Simulation summary

- Ge3 Si2 Sn1 (space group P3m1, trigonal), +2.4% axial strain along [1-100] at fixed cross-section: GGA-PBEsol mean distance to the nearest neighbour 2.467 Å, shortest distance from Ge to its first shell of neighbours 2.401 Å, longest distance from Ge to its first shell of neighbours 2.580 Å
- Ge1 O6 Ti1 Zn2 (space group R3, rhombohedral): GGA-PBE (remark: without LO-TO splitting) top optical phonon 712 cm-1
- Ba2 O6 Sn1 Zr1 (space group Fm-3m, cubic): r²SCAN volume 14.6 Å³/atom
- H1 Na1 O7 P2 Zn1 (space group P-1, triclinic), +3% axial strain along [100] at fixed cross-section: GGA-PBE energy relative to the unstrained cell 2.210 meV/atom, uniaxial stress, positive in tension 2.070 GPa
- WMo2S4TeSe, sheet, +3% biaxial strain in its plane: GGA-PBEsol energy relative to the unstrained cell 24.15 meV/atom, mean in-plane stress, positive in tension 4.195 N/m
- Co1 Fe2 Ni4 Pd1 (space group Pmmm, orthorhombic): EAM (force field) shear modulus (Hill average) 56.24 GPa, Young's modulus (Hill average) 150.4 GPa
- In2 Ni1 Pd1 (space group P21/m, monoclinic): LDA volume 16.2 Å³/atom
- Nb1 S2 Se2 W1 (space group Pm, monoclinic), ε_[010] = -1.5%, uniaxial: PBE+D3(BJ) volume 19.1 Å³/atom
- Hg1 Se1 Te2 Zn2 (space group P3m1, trigonal), at a pressure of 6 GPa: B3LYP calculated band gap 0.97 eV
- O6 Sr2 Ti1 Zr1 (space group Fm-3m, cubic), ε_[111] = +3%, uniaxial: rigid-ion Morse (force field) energy relative to the unstrained cell 8.528 meV/atom, uniaxial stress, positive in tension 6.925 GPa
- As4 Co4 Cu4 La1 Y1 (space group Pm, monoclinic): GGA-PBE density of states within about 0.4 eV of the Fermi level 0.776 states/eV per atom, spin polarisation near the Fermi level -25.75 %, largest spin moment on one atom 0.827 μB
- MoSi2-type Au2Al (space group I4/mmm, tetragonal), at a pressure of 16 GPa: GGA-PBEsol change in volume -7.991 %
- half-Heusler LiZnP: LDA Poisson's ratio (Hill average) 0.193, longitudinal speed of sound in a polycrystal 6.324 km/s, transverse speed of sound in a polycrystal 3.900 km/s, elastic Debye temperature 522.6 K
- monoclinic SrBiO3, (001) plane strained biaxially by +4.5%: GGA-PBEsol volume 16.3 Å³/atom; vs observed: unstrained SrBiO3 (P21/c): volume 15.38 Å³/atom (diffraction)
- O5 V2 (space group I4/mmm, tetragonal): SevenNet-0 (machine-learned potential) volume 16.0 Å³/atom; vs observed: O5 V2 (Pmmn): volume 12.65 Å³/atom (diffraction)
- ZrTi3MoN5 (space group R3m), -1.6% biaxial strain in the (0001) plane: RPBE density of states within about 0.2 eV of the Fermi level 0.362 states/eV per atom